monoclinic NdO4P (space group P2_1/c, no. 14) was studied in r²SCAN+rVV10, where its low-frequency dielectric constant equals 10.5. Measurements on it find a static permittivity of 10.3 (ceramic, microwave frequency). Within HSE, 1T-S2Ti (space group P-3m1, no. 164) is found to have a formation enthalpy of -1.45 eV per atom. Experiment gives it a formation enthalpy of -407 kJ/mol (powder, thermochemical tables of Kubaschewski et al.). zircon-type O4PTb was studied in SCAN, where its cell length a equals 6.896 Å and its lattice parameter c equals 6.027 Å. As measured, O4PTb (I41/amd) has a = 6.94, c = 6.068 Å (tetragonal). Within HSEsol, orthorhombic Ga2S4Sr (space group Fddd, no. 70) is found to have a calculated energy band gap of 3.89 eV. When it is measured, the band gap is 4.4 eV (orthorhombic). Within revPBE, rhombohedral MnPSe3 (space group R-3, no. 148) (remark: it relaxed far from the starting structure) is found to have a spin magnetic moment of Mn of 4.29 μB. In experiments on it, the ordered moment is 4.74 μB (for Mn, 4.2 K, neutron powder diffraction). monoclinic B3KO5 (space group P2_1/c, no. 14) was studied in rVV10, where its formation enthalpy equals -2.52 eV per atom. Experiment gives K2B6O10 (phase not stated) a formation enthalpy of -1107.4 kcal/mol, or -2.6679 eV/atom (polycrystal, 298 K, solution calorimetry). Within revPBE, Laves phase Bi2Cs (space group Fd-3m, no. 227) is found to have a mean atomic volume of 41.3 Å³ per atom. cubic W (space group Im-3m, no. 229) was studied in HSE06+D3, where its cell length a equals 3.130 Å. In the lab, it shows a = 3.16 Å (powder, Debye-Scherrer X-ray diffraction). Within BEEF-vdW, tetragonal BaMn2P2 (space group I4/mmm, no. 139) is found to have a longitudinal sound speed of 4.44 km/s, a shear sound velocity of 2.69 km/s and a T_D of 320 K. In experiments on it, the Debye temperature is 348 K (ThCr2Si2-type tetragonal, single crystal, calorimetric, low-temperature heat capacity). Within GGA-PBE, cubic GaPd (space group P2_13, no. 198) is found to have a longitudinal sound speed of 4.53 km/s, a shear sound velocity of 2.30 km/s and a T_D of 310 K. alpha-ClIn (space group P2_13, no. 198) was studied in r²SCANh, where its calculated energy band gap equals 2.95 eV. hexagonal AgGeYb (space group P-62m, no. 189) was studied in RPBE, where its G_iso equals 28.2 GPa, its effective isotropic Young modulus Y equals 72.8 GPa, its isotropic Poisson ratio ν equals 0.291, its elastic constant C11 equals 87.2 GPa, its elastic constant C12 equals 35.9 GPa and its elastic constant C13 equals 48.8 GPa. As measured, it has a C11 of 61.8 GPa (hexagonal, single crystal, 4.2 K, zero field, ultrasonic phase comparison). tetragonal O2Zr was studied in PBE+D3, where its ion-clamped dielectric constant equals 5.50. As measured, it has an electronic permittivity of 4.9 (tetragonal, orientation average). layered perovskite O4RuSr2 (space group I4/mmm, no. 139) was studied in rev-vdW-DF2, where its mean atomic volume equals 13.6 Å³ per atom. In experiments on it, the volume is 13.60 Å³/atom (diffraction). 1T-S2Zr (on the r2SCAN+rVV10 structure) was studied in PBE0, where its calculated energy band gap equals 2.35 eV. When it is measured, the band gap is 1.68 eV (1T octahedral layered). Within r²SCAN+rVV10, gurimite (Ba3O8V2) is found to have an atomization energy per atom of 6.22 eV per atom. Within HSEsol, Ba (space group Im-3m) is found to have a mean atomic volume of 63.0 Å³ per atom. Experimentally, Ba (Im-3m) has a volume of 62.50 Å³/atom (5 K, diffraction). Within HSE06+D3, ZnTe (space group F-43m) is found to have a G_iso of 25.0 GPa, an effective isotropic Young modulus Y of 65.1 GPa, an isotropic Poisson ratio ν of 0.300, an elastic constant C11 of 75.3 GPa, an elastic constant C12 of 43.7 GPa and an elastic constant C13 of 43.7 GPa. In the lab, it shows a shear modulus of 23 GPa (polycrystal, 298 K), a Young's modulus of 61 GPa (literature aggregate value), a Poisson's ratio of 0.3 (isotropic average of measured elastic constants), a C11 of 71.3 GPa (300 K) and a C12 of 40.7 GPa (cubic). Within rVV10, vulcanite CuTe is found to have a mean atomic volume of 23.8 Å³ per atom. As measured, it has a volume of 21.37 Å³/atom (diffraction). spinel ZnFe2O4 (space group Fd-3m) was studied in HSE, where its G_iso equals 79.1 GPa, its effective isotropic Young modulus Y equals 208 GPa, its isotropic Poisson ratio ν equals 0.314, its elastic constant C11 equals 259 GPa, its elastic constant C12 equals 150 GPa and its elastic constant C13 equals 150 GPa. In experiments on it, the shear modulus is 62.5 GPa (single crystal, Hill average of ultrasonic elastic constants of Watanabe et al.), the C11 is 250.5 GPa (ultrasonic phase comparison) and the C12 is 140.8 GPa (single crystal, ultrasonic). Within r²SCANh, HoNiSb (space group F-43m) is found to have a formation enthalpy of -1.08 eV per atom. monoclinic Br3In (space group C2/m, no. 12) was studied in BLYP (remark: it relaxed far from the starting structure), where its formation enthalpy equals -0.84 eV per atom. Experimentally, it has a formation enthalpy of -428.8 kJ/mol (at 298 K). RbBi2 (space group Fd-3m) was studied in rVV10, where its formation enthalpy equals -0.36 eV per atom. rhombohedral Cl3V (space group R-3, no. 148) was studied in r²SCAN+D4, where its mean atomic volume equals 23.5 Å³ per atom. Measurements on Cl3V (R-3) find a volume of 22.62 Å³/atom (diffraction). Within HSE06 with spin-orbit coupling, monoclinic Na2O7Ti3 (space group P2_1/m, no. 11) (on the r2SCAN structure) is found to have a calculated minimum direct energy gap of 4.85 eV. In the lab, it shows an optical gap of 3.7 eV (pristine, undoped, UV-vis diffuse reflectance). AlCNb2 MAX phase was studied in revTPSS, where its bulk modulus B_0 equals 186 GPa. As measured, AlCNb2 (P63/mmc) has a bulk modulus of 165 GPa (sound velocities). Within BEEF-vdW, monoclinic O11Pr2Te4 (space group C2/c, no. 15) is found to have a cell length a of 12.952 Å, a lattice parameter b of 5.348 Å, a lattice parameter c of 16.803 Å and a unit-cell angle β of 104.74 degrees. antifluorite Li2Se was studied in HSE, where its formation enthalpy equals -1.39 eV per atom. In experiments on it, the formation enthalpy is -442.3 kJ/mol (calorimetry). 3R-Cl2Zr (space group R3m, no. 160) was studied in LDA, where its cell length a equals 3.335 Å and its lattice parameter c equals 18.876 Å. When it is measured, a = 3.382, c = 19.38 Å (diffraction). A15 V3Sn (space group Pm-3n) was studied in RPBE, where its net magnetic moment μ equals 0.00 μB/atom. Within OFR2, lacunar spinel GaSe8V4 (space group F-43m, no. 216) is found to have a calculated energy band gap of 0.00 eV. When it is measured, the band gap is 0.17 eV (cubic lacunar spinel, single crystal, 300 K, infrared reflectivity). Within r²SCAN+D4, orthopyroxene-type GeMnO3 is found to have a longitudinal sound speed of 5.85 km/s, a shear sound velocity of 3.04 km/s and a T_D of 441 K. In the lab, it shows a Debye temperature of 230 K (orthopyroxene (enstatite type), calorimetric, from heat capacity between 15.6 and 29 K). In the lab, GeMnO3 (ilmenite structure, R-3) shows a longitudinal speed of sound of 6.96 km/s (polycrystal) and a transverse speed of sound of 3.61 km/s (polycrystal).